First-principles data

formula	symmetry	case	functional	remark	result	expt.
tetragonal Pt6IrMn	I4/mmm	biaxially strained by -1.2% in the (001) plane	HISS	-	magnetization M 0.29 Bohr magnetons per atom	-
Rn	Im-3m	at 3 GPa	HSE06+BSE	-	real part of the complex refractive index at 589 nm with excitonic effects 1.997	-
SnGe2SiSe8	P-4	+0.5% biaxial strain in the (100) plane	HSE06	-	V/N 29.5 Å^3/atom	-
cubic potassium nickel trichloride	Pm-3m	-	HSE06	not the ground state; doubtful	computed energy band gap 0.00 eV	-
trigonal TaZrTiSe6	P3m1	-	HISS	-	average DOS within approximately ±0.2 eV of the Fermi level 0.273 states/eV per atom	-
tetragonal ZnLiAgGeTe4	I-4	-	r2SCAN	-	V/N 30.0 Å^3/atom	-
monoclinic SnHg3Te3S	Cm	-	r2SCAN	-	mass per unit volume 8.281 g/cm3; mean nearest-neighbour distance 2.793 Å; cell parameter a 28.89 Å; lattice parameter b 4.239 Å; lattice constant c 7.454 Å; conventional unit-cell parameter β 93.89 deg	-
tetragonal InMg2SrGe	I4mm	-	r2SCAN	doubtful: the average over energy may be far from the value at the Fermi level itself, and can even change the other way	average DOS within approximately ±0.4 eV of the Fermi level 0.273 states/eV per atom	-
tetragonal CoTa	P4/nmm	-	SCAN+rVV10	-	V/N 13.8 Å^3/atom	-
Pd2AgCu3	I4/mmm	I4/mmm order with 67% unlike pairs	EAM (force field)	-	V/N 14.0 Å^3/atom	-
TaV4Mo	Cmmm	-	PET-OMat-S (machine-learned potential)	-	Hill-averaged shear modulus G_H 46.18 GPa; VRH Young's modulus 127.8 GPa; Poisson's ratio (Voigt–Reuss–Hill average) 0.384; longitudinal wave speed c_L in a polycrystal 5.206 km/s; transverse elastic wave velocity in the polycrystal 2.260 km/s; θ_D from the mean sound velocity 310.2 K	-
cubic Pb6SiS8	F-43m	-	PBEsol	-	enthalpy of formation -0.41 eV atom⁻¹	-
GdPt3Ge	P4mm	on the lattice of ScPt3Ge	r2SCAN	-	incompressibility 149 GPa	-
Nb3Se2	I4/mmm	-	SOGGA	-	average DOS within approximately ±0.2 eV of the Fermi level 0.443 states/eV per atom	-
rhombohedral CrLa2MgO6	R-3	-	MS1	-	optical reflectance for 589 nm light 15.25 %; refractive index at a wavelength of 589 nm 2.245; absorption index k at 589 nm 0.257; refractive index at a wavelength of 193 nm 2.278; absorption index k at 193 nm 1.251	-
cubic CuCoIrW	F-43m	-	PBEsol	doubtful	magnetization M 0.26 Bohr magnetons per atom	-
tetragonal Sn2ZnLu	P4/nmm	-	PET-OMAD-S (machine-learned potential)	-	elastic stiffness constant C44 36.58 GPa; Poisson's ratio (Voigt–Reuss–Hill average) 0.316; longitudinal wave speed c_L in a polycrystal 3.548 km/s; transverse elastic wave velocity in the polycrystal 1.842 km/s; θ_D from the mean sound velocity 219.9 K	-
hexagonal Fe3Mn	P63/mmc	-	r2SCAN+SOC	-	magnetization M 2.74 Bohr magnetons per atom	-
Na3LaAs2	P-3m1	-	LDA	-	conduction-band effective mass 0.56 m₀	-
hexagonal cesium cobalt trichloride	P63/mmc	-	r2SCAN	-	V/N 27.2 Å^3/atom	volume 27.09 Å³/atom (diffraction)
tetragonal PbCu2BeS4	I-42m	-	mBEEF	-	average DOS within approximately ±0.2 eV of the Fermi level 0.345 states/eV per atom	-
triclinic PtPdY3La2	P-1	-	PBEsol	-	computed energy band gap 0.00 eV	-
orthorhombic Bi2SnZn	Pmmn	+2% axial strain along [001] at fixed cross-section	r2SCAN	-	mean nearest-neighbour distance 3.034 Å; shortest bond length from Zn to its first coordination sphere 3.010 Å; distance from zinc to the furthest atom in its first coordination sphere 3.413 Å	-
Fe5Co6Pb	Immm	-	HSE06	doubtful: it includes the strain energy of another functional's geometry	enthalpy of formation -0.22 eV atom⁻¹	-